crystal	symmetry	case	functional	volume [Å3/atom]	measured
trigonal Ta3MnFe8	#156	-	DFT (r2SCAN)	13.2	-
cubic ScTe	#225	-	DFT (r2SCAN)	25.5	ScTe (P63/mmc): volume 24.71 Å³/atom (293 K, diffraction)
hexagonal Ag2Ga	#189	-	MS2	16.3	-
monoclinic In15Ge16TcTe48	#5	-	r2SCAN+rVV10	31.7	-
orthorhombic MgB	#63	-	DFT (r2SCAN)	12.3	-
tetragonal MgAl2O4	#91	-	DFT (r2SCAN)	9.2	MgAl2O4 (Fd-3m): volume 9.42 Å³/atom (diffraction)
B20 PtAl	-	-	DFT (r2SCAN)	14.5	-
cubic CrCu63	#225	spin-paired calculation	DFT (r2SCAN)	11.5	-
triclinic Ti53CdC27N27	#1	-	DFT (r2SCAN)	9.9	-
monoclinic NbOBr2Cl	#5	-	r2SCAN+rVV10	25.2	-
LiBiSi2O6	C2/c	-	DFT (r2SCAN)	11.6	-
Nb3Se2	P-3m1	-	r2SCAN+D4	20.6	-
triclinic Ag16Cu8PdP7Se32	#1	-	DFT (r2SCAN)	22.9	-
tetragonal CrCd4Zn3Sn8Sb16	#82	-	r2SCAN+rVV10	32.9	-
tetragonal W5Si3	-	-	DFT-LDA	13.9	-
CuSc17Ir6O36	P1	-	DFT (r2SCAN)	11.7	-
Au2TlSb2	C2/m	-	r2SCAN+rVV10	25.2	-
orthorhombic Ca2Ga2O5	#46	-	DFT (r2SCAN)	12.1	-
rhombohedral CrB2	#166	-	DFT (r2SCAN)	7.8	CrB2 (P6/mmm): volume 7.82 Å³/atom (diffraction)
rhombohedral CdNi2TeO6	#146	-	r2SCAN+U	11.3	-
rhombohedral Hf3NbCo8	#160	-	DFT (r2SCAN)	13.5	-
Fe3O2(O2)3	R-3m	-	DFT (r2SCAN)	10.6	-
orthorhombic InAsO3	#62	-	r2SCAN+rVV10	12.4	-
BaMg3Cd12Te16	I-43m	-	HSEsol	34.9	-
cubic CaAcZn2	#225	-	DFT (r2SCAN)	27.4	-
TlIn5Se7	P21/m	-	r2SCAN+rVV10	26.1	volume 25.80 Å³/atom (diffraction)
cubic ZnAl2S4	#227	-	DFT (r2SCAN)	17.9	volume 17.88 Å³/atom (diffraction)
monoclinic Bi3AsS3	#11	-	r2SCAN+rVV10	27.1	-
triclinic Hf7TiO16	#1	-	DFT (r2SCAN)	11.0	-
tetragonal Ti3Sn2O10	#113	-	DFT (r2SCAN)	11.1	-
cubic FeSi	#221	-	DFT (r2SCAN)	10.1	-
Sr3SiO5	I4/mcm	-	DFT (r2SCAN)	14.2	Sr3SiO5 (P4/ncc): volume 14.32 Å³/atom (diffraction)